{"compound": "tetragonal Cs4OCl2", "space_group": "I4/mmm, No. 139", "method": "DFT-HSE06", "calculated band gap [eV]": 1.71}
{"compound": "orthorhombic KSCN", "space_group": "Pmn21, No. 31", "method": "DFT-HSE06", "calculated band gap [eV]": 5.44}
{"compound": "trigonal Na2CuBN2", "space_group": "P-3m1, No. 164", "method": "DFT-HSE06", "calculated band gap [eV]": 2.48}
{"compound": "rhombohedral Zn3AlAsTe3", "space_group": "R3m, No. 160", "method": "DFT-HSE06", "calculated band gap [eV]": 2.18}
{"compound": "KWO2N", "space_group": "C2/c", "system": "start: r²SCAN", "method": "GW (G₀W₀@r²SCAN)", "calculated band gap [eV]": 4.98}
{"compound": "monoclinic KNbWO6", "space_group": "Cc, No. 9", "method": "DFT-r2SCAN", "calculated band gap [eV]": 3.59}
{"compound": "monoclinic K2CN2", "space_group": "C2/m, No. 12", "method": "DFT-HSE06", "calculated band gap [eV]": 4.61}
{"compound": "ZrSnS3", "space_group": "Pnma", "method": "G0W0 with spin-orbit coupling", "calculated band gap [eV]": 1.80, "measured": "band gap 1.21 eV (powder, optical measurement)"}
{"compound": "rhombohedral Tl3CoF6", "space_group": "R-3m, No. 166", "method": "r²SCAN+U", "calculated band gap [eV]": 1.79}
{"compound": "YHO", "space_group": "Pnma", "method": "r²SCAN+rVV10", "calculated band gap [eV]": 3.22, "measured": "YHO (fcc): optical gap 3.6 eV (film, direct allowed transitions, approximate value)"}
{"compound": "rhombohedral GaSbO3", "space_group": "R3m, No. 160", "method": "DFT-r2SCAN", "calculated band gap [eV]": 3.24}
{"compound": "pyrite-type CuS2", "method": "DFT-r2SCAN", "calculated band gap [eV]": 0.00, "measured": "band gap 0 eV (a metal, no gap)"}
{"compound": "nevskite (BiSe)", "method": "DFT-r2SCAN", "calculated band gap [eV]": 0.00}
{"compound": "monoclinic LiNbMoO6", "space_group": "Pc, No. 7", "method": "DFT-HSE06", "calculated band gap [eV]": 3.34}
{"compound": "monoclinic KLaHf2O6", "space_group": "Cm, No. 8", "method": "DFT-HSE06", "calculated band gap [eV]": 5.71}
{"compound": "trigonal LiCoS2", "space_group": "P-3m1, No. 164", "method": "DFT-r2SCAN", "calculated band gap [eV]": 0.99}
{"compound": "rhombohedral KCdSb3O6", "space_group": "R3, No. 146", "method": "GW (G₀W₀@r²SCAN)", "calculated band gap [eV]": 3.03}
{"compound": "hexagonal MnTe", "method": "DFT-HSE06", "calculated band gap [eV]": 1.32, "measured": "band gap 1.3 eV (approximate)"}
{"compound": "ZnPtO3", "space_group": "R-3", "method": "DFT-HSE06", "calculated band gap [eV]": 3.31}
{"compound": "tetragonal CaSnS2", "space_group": "I41/amd, No. 141", "method": "DFT-HSE06", "calculated band gap [eV]": 0.99}
{"compound": "tetragonal CaW2Al4", "space_group": "I4/mmm, No. 139", "method": "DFT-r2SCAN", "calculated band gap [eV]": 0.00}
{"compound": "rhombohedral RaPbF6", "space_group": "R-3, No. 148", "method": "DFT-HSE06", "calculated band gap [eV]": 5.37}
{"compound": "Bi2Te5O13", "space_group": "P-1", "method": "r²SCAN+rVV10", "calculated band gap [eV]": 3.13}
{"compound": "ZrICl3", "space_group": "Pc", "method": "HSE06+D3", "calculated band gap [eV]": 3.25}